Cs4SeS4 in P-43m, no. 215 | PBEsol | Hill-averaged Poisson ratio: 0.295 | v_L (polycrystal): 2.502 km/s | polycrystalline shear wave velocity: 1.350 km/s | Debye temperature from elastic wave velocities: 134.9 K
Mo2WN3 in Cmc2_1, no. 36, (001) biaxial strain, ε = +1.5% | PBEsol | atomic volume: 10 Å³/atom
ScBN2 in Aem2, no. 39 | rev-vdW-DF2 | atomic volume: 10 Å³/atom
FeSi-type ruthenium monosilicide | PET-MAD-S 1.6 (machine-learned potential) | Hill-averaged shear modulus G_H: 69.86 GPa | VRH Young's modulus: 183.3 GPa | elastic stiffness constant C11: 219.5 GPa | elastic stiffness constant C12: 133.4 GPa | elastic stiffness constant C44: 96.65 GPa | Hill-averaged Poisson ratio: 0.312
Mg6S5Se in P3m1 | PBEsol | calculated band gap E_g: 2.7 eV
CoFe in R-3m | PBE | atomic volume: 11 Å³/atom; vs experimental value: CoFe (Pm-3m): volume 11.66 Å³/atom (diffraction)
Zr2TiO6 in Immm, no. 71 | MACE-MPA-0 (machine-learned potential) | lowest ω_opt(Γ) (< 0 if imaginary): -141.8 cm⁻¹
Co4Mn2GeSb in R-3m, no. 166, (0001) biaxial strain, ε = -1% | LDA (remark: doubtful) | electronic density of states near the Fermi level (within about 0.2 eV): 0.744 states/eV per atom
ilmenite nickel titanate in R-3, no. 148 | SevenNet-l3i5 (machine-learned potential) | atomic volume: 10 Å³/atom; vs experimental value: volume 10.08 Å³/atom (diffraction)
hexagonal ReB2 in P63/mmc, at 4 GPa | LAK | atomic volume: 9 Å³/atom; vs experimental value: ReB2 (P63/mmc) at ambient pressure: volume 9.08 Å³/atom (diffraction)
ordered Hf0.5Ti0.5C in Pmmn, no. 59, (010) biaxial strain, ε = +2.25% | PBE | electronic density of states near the Fermi level (within about 0.2 eV): 0.144 states/eV per atom | mean in-plane stress σ_∥ (positive = tensile): 11.04 GPa
Sc2AsPO8 in I-4m2, +0.75% biaxial strain in the (001) plane | mBJ (remark: doubtful: the k-points may have missed a band edge, or a crossing of bands) | electron effective mass: 1.02 m₀